DFT results

B2 NiAl by DFT-PBE => average DOS within approximately ±0.4 eV of the Fermi level 0.422 states/eV per atom
rock-salt ScSb in Fm-3m by LAK => average DOS within approximately ±0.4 eV of the Fermi level 0.165 states/eV per atom
rhombohedral Al2 B6 Ta1 in No. 166 by DFT-PBEsol => average DOS within approximately ±0.4 eV of the Fermi level 0.153 states/eV per atom, VRH shear modulus G 144.7 GPa, isotropic Young's modulus in the Voigt–Reuss–Hill (VRH) scheme 358.5 GPa, highest Γ-point phonon frequency of the simulation cell 991.6 cm^-1, isotropic Poisson ratio (VRH) 0.238, aggregate compressional wave velocity V$_P$ 8.143 km s⁻¹
Ag in Fm-3m by DFT (LDA) => average DOS within approximately ±0.4 eV of the Fermi level 0.270 states/eV per atom
ZnCu in R-3m by DFT (LDA) => average DOS within approximately ±0.4 eV of the Fermi level 0.239 states/eV per atom
tetragonal C2 Ta1 Zr1 in No. 129, 2 + 2 superlattice by DFT-PBE => average DOS within approximately ±0.4 eV of the Fermi level 0.259 states/eV per atom
tetragonal ordered Zr$_{0.5}$Ti$_{0.5}$C in No. 123, 1 + 1 superlattice by WC => average DOS within approximately ±0.4 eV of the Fermi level 0.171 states/eV per atom
pyrite-type PtSb2 in Pa-3 by LDA (VWN) => average DOS within approximately ±0.4 eV of the Fermi level 0.182 states/eV per atom
trigonal Al3 Rh1 Ru2 in No. 164 by SCAN (remark: doubtful) => average DOS within approximately ±0.4 eV of the Fermi level 0.463 states/eV per atom
hexagonal B8 Y3 Zr1 in No. 191 by DFT-PBE => average DOS within approximately ±0.4 eV of the Fermi level 0.266 states/eV per atom, ΔH$_{mix}$ relative to YB$_2$ (P6/mmm) and ZrB$_2$ (P6/mmm) 16.27 meV/atom
NaMg2 in Cmcm by DFT-PBEsol => average DOS within approximately ±0.4 eV of the Fermi level 0.453 states/eV per atom, highest Γ-point phonon frequency of the simulation cell 220.5 cm^-1, ΔE$_{mix}$ vs. P63/mmc Na and P63/mmc Mg 96.58 meV/atom
MgPb3S4 in Pm-3m by DFT-PBEsol => average DOS within approximately ±0.4 eV of the Fermi level 0.031 states/eV per atom, VRH shear modulus G 34.48 GPa, isotropic Young's modulus in the Voigt–Reuss–Hill (VRH) scheme 87.30 GPa, highest Γ-point phonon frequency of the simulation cell 158.1 cm^-1, isotropic Poisson ratio (VRH) 0.266, aggregate compressional wave velocity V$_P$ 4.027 km s⁻¹
cubic Au1 Mg4 Rh3 in No. 229 by DFT-PBEsol => average DOS within approximately ±0.4 eV of the Fermi level 0.448 states/eV per atom, VRH shear modulus G 57.73 GPa, isotropic Young's modulus in the Voigt–Reuss–Hill (VRH) scheme 149.6 GPa, highest Γ-point phonon frequency of the simulation cell 329.5 cm^-1, ΔH$_{mix}$ relative to MgRh (Pm$\bar{3}$m) and MgAu (Pm$\bar{3}$m) -38.21 meV/atom, isotropic Poisson ratio (VRH) 0.296
tetragonal Ga1 Pt3 in No. 140 by DFT-PBEsol => average DOS within approximately ±0.4 eV of the Fermi level 0.531 states/eV per atom
rhombohedral B6 Ta2 V1 in No. 166 by revTPSS => average DOS within approximately ±0.4 eV of the Fermi level 0.387 states/eV per atom
cubic C3 N1 Ti4 in No. 221 by revPBE => average DOS within approximately ±0.4 eV of the Fermi level 0.227 states/eV per atom
hexagonal Ca1 Ga2 in No. 194 by r2SCAN+SOC => average DOS within approximately ±0.4 eV of the Fermi level 0.117 states/eV per atom
Rh by DFT-PBE => average DOS within approximately ±0.4 eV of the Fermi level 1.478 states/eV per atom
tetragonal O4 Ru1 Si1 in No. 109 by DFT-PBEsol => average DOS within approximately ±0.4 eV of the Fermi level 0.343 states/eV per atom, VRH shear modulus G 151.1 GPa, isotropic Young's modulus in the Voigt–Reuss–Hill (VRH) scheme 385.9 GPa, highest Γ-point phonon frequency of the simulation cell 849.0 cm^-1, ΔH$_{mix}$ relative to SiO$_2$ (P42/mnm) and RuO$_2$ (P42/mnm) 77.95 meV/atom, isotropic Poisson ratio (VRH) 0.277
tetragonal C2 Ta1 Ti1 in No. 123 by DFT-PBEsol (remark: doubtful) => average DOS within approximately ±0.4 eV of the Fermi level 0.292 states/eV per atom
Nb3In in Pm-3n by rev-vdW-DF2 => average DOS within approximately ±0.4 eV of the Fermi level 1.348 states/eV per atom
trigonal Al3 Ni1 Ru2 in No. 164 by DFT-PBEsol => average DOS within approximately ±0.4 eV of the Fermi level 0.268 states/eV per atom, VRH shear modulus G 119.3 GPa, isotropic Young's modulus in the Voigt–Reuss–Hill (VRH) scheme 299.8 GPa, highest Γ-point phonon frequency of the simulation cell 362.7 cm^-1, ΔH$_{mix}$ relative to RuAl (Pm$\bar{3}$m) and NiAl (Pm$\bar{3}$m) -57.78 meV/atom, isotropic Poisson ratio (VRH) 0.257
hexagonal Na in No. 194 by DFT (LDA) => average DOS within approximately ±0.4 eV of the Fermi level 0.439 states/eV per atom, VRH shear modulus G 3.33 GPa, isotropic Young's modulus in the Voigt–Reuss–Hill (VRH) scheme 8.89 GPa, energy relative to bcc -0.52 meV/atom, isotropic Poisson ratio (VRH) 0.337, aggregate compressional wave velocity V$_P$ 3.439 km s⁻¹ [measured: Na (Im-3m): shear modulus 2.53 GPa, Poisson's ratio 0.34; Na (bcc, Im-3m): Young's modulus 6.8 GPa; Na (cubic, Im-3m): longitudinal speed of sound 3.181 km/s (0 K)]
tetragonal Cu1 Ir1 in No. 123 by DFT-PBEsol => average DOS within approximately ±0.4 eV of the Fermi level 1.343 states/eV per atom, VRH shear modulus G 82.95 GPa, isotropic Young's modulus in the Voigt–Reuss–Hill (VRH) scheme 224.9 GPa, highest Γ-point phonon frequency of the simulation cell 254.3 cm^-1, ΔE$_{mix}$ vs. Fm$\bar{3}$m Ir and Fm$\bar{3}$m Cu 283.3 meV/atom, isotropic Poisson ratio (VRH) 0.356
hexagonal close-packed Li by PW91 => average DOS within approximately ±0.4 eV of the Fermi level 0.469 states/eV per atom, direction-averaged Drude plasma frequency 6.488 eV, ħω_p,ab 6.391 eV, Drude plasma frequency for light polarized along c 6.677 eV, direction-averaged ρλ 9.699 10⁻¹⁶ Ω m², in-plane ρ$_0$ × λ (⊥ c) 9.896 10⁻¹⁶ Ω m² [measured: Li (Im-3m): plasma energy 6.4 eV (by fitting optical data), plasma energy 6.4 eV (Drude fit to optical data)]
cubic La1 Pb3 in No. 221 by DFT (LDA) => average DOS within approximately ±0.4 eV of the Fermi level 0.608 states/eV per atom
HfTi3B8 in P6/mmm by DFT (LDA) => average DOS within approximately ±0.4 eV of the Fermi level 0.124 states/eV per atom, ΔH$_{mix}$ relative to TiB$_2$ (P6/mmm) and HfB$_2$ (P6/mmm) 22.45 meV/atom
Co3NiAl4 in Im-3m by DFT (r2SCAN) => average DOS within approximately ±0.4 eV of the Fermi level 0.359 states/eV per atom, spin polarization near the Fermi level 37.87 %, largest single-site spin moment (m$_{max}$) 0.623 Bohr magnetons
trigonal Au1 Cu2 Y3 in No. 164 by DFT-PBEsol => average DOS within approximately ±0.4 eV of the Fermi level 0.692 states/eV per atom, VRH shear modulus G 36.73 GPa, isotropic Young's modulus in the Voigt–Reuss–Hill (VRH) scheme 96.15 GPa, highest Γ-point phonon frequency of the simulation cell 150.3 cm^-1, ΔH$_{mix}$ relative to YCu (Pm$\bar{3}$m) and YAu (Pm$\bar{3}$m) -0.047 meV/atom, isotropic Poisson ratio (VRH) 0.309
hexagonal Laves phase ZrOs$_2$ by DFT-PBE => average DOS within approximately ±0.4 eV of the Fermi level 0.888 states/eV per atom
cubic Cr1 V1 in No. 221 by SCAN => average DOS within approximately ±0.4 eV of the Fermi level 0.883 states/eV per atom
alpha-Ca by DFT-PBEsol => average DOS within approximately ±0.4 eV of the Fermi level 1.169 states/eV per atom, VRH shear modulus G 8.32 GPa, isotropic Young's modulus in the Voigt–Reuss–Hill (VRH) scheme 21.63 GPa, c$_{11}$ 22.96 GPa, c$_{12}$ 15.51 GPa, c$_{44}$ 14.13 GPa [measured: shear modulus 7.38 GPa (348 K), Young's modulus 19.6 GPa (fcc, 300 K, annealed), C11 28 GPa, C12 18.22 GPa (inelastic neutron scattering), C44 16 GPa]